Calculated properties

With PBEsol, we obtain for CaYLi2In2 (space group P-3m1) (remark: without LO-TO splitting) a top zone-centre optical mode of 353 cm⁻¹.
With PBEsol, we obtain for RbAgPtF6 (space group P312) a stiffness matrix element C33 of 20.36 GPa, a stiffness matrix element C44 of 10.65 GPa, a ν_VRH of 0.356, a polycrystalline longitudinal sound velocity of 2.643 km/s, a S-wave velocity of the polycrystalline material of 1.250 km/s and a Debye temperature derived from elastic moduli of 156.8 K.
Calculations on CdZn3Te4 (space group I-42m) with PBEsol yield a computed Eg^dir of 1.032 eV.
Calculations on Ru2Al3Ga (space group C2) with WC yield a V/N of 13.9 Å³ per atom.
Calculations on Cd2Be3Se5 (space group I-4m2) with MACE-MPA-0 (machine-learned potential) yield a V/N of 21.9 Å³ per atom.
With BLYP, we obtain for 1T''-NbTe2 ((100) in-plane biaxial strain of -0.5%) a D(E) averaged from about 0.2 eV below to about 0.2 eV above EF of 0.451 states/eV per atom.
With PBEsol, we obtain for CaTiO3 (space group P4mm) a V/N of 11.6 Å³ per atom. When CaTiO3 (Pnma) is measured, the volume is 11.18 Å³/atom (298 K, diffraction).
With SOGGA, we obtain for Ga5N3As2 (space group Cm) a V/N of 15.0 Å³ per atom.
With LDA, we obtain for In4Bi (space group P-3m1) a computed electronic band gap of 0.00 eV.
Calculations on AgYIn2I6 (space group R3) (lattice parameters set to KYIn2I6 values) with PBEsol yield a harmonic average of the effective mass of holes over crystal directions of 1.168 m_0.
With EAM (force field), we obtain for Pt an isotropic shear modulus μ (Hill approximation) of 62.13 GPa, a Young's modulus (Voigt–Reuss–Hill average) of 173.6 GPa, a stiffness matrix element C11 of 341.8 GPa, a stiffness matrix element C12 of 250.0 GPa, a stiffness matrix element C44 of 76.08 GPa and a ν_VRH of 0.397. In experiments on Pt (Fm-3m), the shear modulus is 64 GPa (fcc), the Young's modulus is 171 GPa (fcc, 293 K, static), the C11 is 346.7 GPa (fcc, 298 K), the C12 is 250.7 GPa (single crystal, 300 K), the C44 is 76.5 GPa (fcc) and the Poisson's ratio is 0.39 (fcc, 293 K).
With r2SCAN, we obtain for Be8CoIrAl2 (space group P-4m2) (at 6 GPa) a harmonic average of the effective mass of holes over crystal directions of 0.306 m_0 and an optical transition energy (median) of 3.092 eV.
With r2SCAN, we obtain for Mo3Ru3Ga2 (space group R3m) ((0001) in-plane biaxial strain of +2%) an out-of-plane strain ε⊥ for the (0001) orientation of -1.664 %.
With WC, we obtain for ZnIr2Ge (space group Fm-3m) a formation energy per atom of -0.19 eV per atom.
Calculations on C4H9NO4Se (space group Pc) (pressurized to 4 GPa) with rVV10 yield a V/N of 8.4 Å³ per atom.
Calculations on AlGaO3 (space group C2/c) with SevenNet-l3i5 (machine-learned potential) yield a V/N of 10.1 Å³ per atom.
Calculations on Si20H46N2O2Zn2 (space group P-1) with rVV10 yield a formation energy per atom of -0.12 eV per atom.
Calculations on InB4N5 (space group Imm2) with r2SCAN yield a harmonic average of the effective mass of holes over crystal directions of 1.029 m_0 and an optical transition energy (median) of 10.56 eV.
With MACE-MPA-0 (machine-learned potential), we obtain for MoWC2 (space group P-6m2) (on the lattice of NbMoC2) a K0 of 334 GPa. In the lab, Mo0.5W0.5C (alloy, P-6m2) shows a bulk modulus of 399.9 GPa (in situ high-pressure XRD).
Calculations on Ti2GaC (space group R3m) (under uniaxial strain of +1% in the [1-100] direction) with SevenNet-0 (machine-learned potential) yield a V/N of 13.9 Å³ per atom.
Calculations on Ba2ZnAl (space group Imm2) ((100) in-plane biaxial strain of -2.25%) with PBEsol yield an average in-plane normal stress (+ tensile, − compressive) of -1.564 GPa.
Calculations on ZrCr2AlC2 (space group P63/mmc) with r2SCAN yield a D(E) averaged from about 0.4 eV below to about 0.4 eV above EF of 0.415 states/eV per atom, a DOS spin polarization near EF of 43.25 %, an isotropic shear modulus μ (Hill approximation) of 102.4 GPa, a Young's modulus (Voigt–Reuss–Hill average) of 250.8 GPa, a stiffness matrix element C11 of 305.9 GPa and a stiffness matrix element C12 of 92.35 GPa.
With OFR2, we obtain for Ti2VPtN (space group P4/mmm) (-1.5% biaxial strain in the (110) plane, other dimensions held) a D(E) averaged from about 0.2 eV below to about 0.2 eV above EF of 0.583 states/eV per atom, an energy difference ΔE with respect to the unstrained lattice of 11.05 meV/atom and an average in-plane normal stress (+ tensile, − compressive) of -9.197 GPa.
Calculations on FeIrPdGa (space group F-43m) with SevenNet-0 (machine-learned potential) (remark: without LO-TO splitting) yield a top zone-centre optical mode of 191 cm⁻¹.